DFT results

Crystal	Space group	Case	Method	Remark	Result	experimental value
Li3CoO4	Cmmm, No. 65	on the lattice of Li3IrO4	AM05+SOC	-	largest single-site spin moment (m_max) 1.205 Bohr magnetons; highest atom-resolved orbital moment m_L in absolute value 0.033 Bohr magnetons	-
Ca3VO4	P2/c, No. 13	-	DFT-r2SCAN	-	largest single-site spin moment (m_max) 2.350 Bohr magnetons	-
MgMn5SSe5	Cm, No. 8	on the lattice of Ca5MgSSe5	DFT-PBEsol	-	largest single-site spin moment (m_max) 4.485 Bohr magnetons	-
Sr3Fe2O5	Immm	at 2 GPa	DFT-HSE06	-	largest single-site spin moment (m_max) 3.547 Bohr magnetons	Sr3Fe2O5 (Immm) at ambient pressure: ordered moment 2.76 μB (for Fe, 1.4 K, neutron powder diffraction)
MnBeZn2O4	I-42m, No. 121	-0.8% uniaxial strain along [110]	DFT-PBEsol	-	largest single-site spin moment (m_max) 4.014 Bohr magnetons; strain energy E_s 0.292 meV/atom; uniaxial stress σ (positive in tension) -1.103 GPa	-
Mn3HgTe4	P1	+1.5% uniaxial strain along [010]	r2SCAN+rVV10	-	largest single-site spin moment (m_max) 4.506 Bohr magnetons	-
VS2	P6_3/mmc, No. 194	on the lattice of NbS2	r2SCAN+D3(BJ)	-	largest single-site spin moment (m_max) 1.156 Bohr magnetons	-
MoCl3	R-3c, No. 167	-	PBEsol+SOC	not the ground state	largest single-site spin moment (m_max) 2.436 Bohr magnetons; highest atom-resolved orbital moment m_L in absolute value 0.053 Bohr magnetons	-